Computed values

We ran B3LYP on AlSiP (P3m1) and found that its calculated E_g is 2.50 eV.
When D019 Fe3Ga is calculated with r²SCAN, the cell volume per atom is 12.2 Å3/atom. As measured, Fe3Ga (Pm-3m) has a volume of 12.45 Å³/atom (diffraction).
When molybdenum sulfide (MoS2) (P42/mnm) is calculated with r²SCAN, the calculated E_g is 0.00 eV.
When Rb2CrH5 (P4/mmm) is calculated with PBEsol (remark: not the ground state), the formation energy is -0.11 eV/atom.
We ran PBEsol on MgSbSe2Br (C2/m) and found that its Debye temperature Θ_D from the average sound velocity is 225.6 K.
When rubidium chromium chloride (Rb2CrCl4) (I4/mmm) is calculated with HSE06, the formation energy is -1.84 eV/atom.
When Mo2NiGa intermetallic (F-43m) is calculated with r²SCAN+rVV10, the cell volume per atom is 14.0 Å3/atom.
When lanthanum platinum iodide (LaPtI) (P-3m1) (+2.25% biaxial strain parallel to (0001)) is calculated with rVV10, the wavenumber of the lowest-lying optical phonon at the Brillouin zone centre (negative if imaginary) is 42.32 cm^-1.
When Ti4Ag intermetallic (I4/mmm) is calculated with rMS-RPBEl, the formation energy is -0.02 eV/atom.
We ran r²SCAN on ordered Mo0.5W0.5Si2 (Cmmm) (keeping the MoWGe4 lattice) (remark: without LO-TO splitting) and found that its top zone-centre optical mode is 368 cm^-1.
When iron nitride (Fe3N2) (I4/mmm) (uniaxially strained by -0.75% along [100]) is calculated with r²SCAN (remark: not the ground state), the calculated E_g is 0.00 eV.
When barium oxide (BaO3) (Aea2) is calculated with PBE0+SOC (remark: without LO-TO splitting), the top zone-centre optical mode is 967 cm^-1.
When MgSc2GeO6 (P-3m1) (+0.8% biaxial strain in the (0001) plane) is calculated with LDA+SOC, the cell volume per atom is 11.3 Å3/atom.
When BeZn4S5 (I-4m2) is calculated with PBEsol, the bulk modulus is 82 GPa.
When VMoSi2C4 (P3m1) is calculated with HSE06, the bulk modulus is 236 GPa.
We ran PET-OMat-S (machine-learned potential) on Y3PSe2 (P-3m1) and found that its cell volume per atom is 23.6 Å3/atom.